pyrophanite (MnTiO3) (R-3), -4.5% biaxial strain in the (0001) plane, other dimensions held by GGA-PBEsol => largest spin moment on one atom 4.019 μB, energy relative to the unstrained cell 65.16 meV/atom, mean in-plane stress, positive in tension -23.46 GPa [measured: unstrained MnTiO3 (R-3): ordered moment 4.55 μB (powder, for Mn, 4.2 K, neutron diffraction)]
FeNi2 (I4/mmm) by LAK => density of states within about 0.2 eV of the Fermi level 0.570 states/eV per atom, mean Fermi velocity 5.147 10⁵ m/s, spin polarisation near the Fermi level -58.39 %, largest spin moment on one atom 2.955 μB
Sr2TiRuO6 (I4/m) by GGA-PBE => volume 12.2 Å³ per atom
SnAg2Li (P4/mmm, tetragonal) by DFT-LDA => density of states within about 0.4 eV of the Fermi level 0.316 states/eV per atom
PbMg2 (Fm-3m, cubic), +2% axial strain along [110] at fixed cross-section by GGA-PBEsol => lowest optical phonon at the zone centre (negative if imaginary) 162.4 cm⁻¹
MgNi2Si (P63/mmc) by GGA-PBEsol => formation energy -0.48 eV per atom
WTaN2 (P3m1, trigonal), +3% isotropic strain within the (0001) plane by GGA-PBE => lattice constant a 3.156 Å, lattice constant c 6.028 Å, density 12.55 g/cm³, mean distance to the nearest neighbour 1.974 Å, shortest distance from Ta to its first shell of neighbours 1.984 Å, longest distance from Ta to its first shell of neighbours 2.085 Å
Mg3Ag2S4 (P-43m) by PET-OMat-S (machine-learned potential) (remark: without LO-TO splitting) => highest zone-center phonon frequency 313 cm⁻¹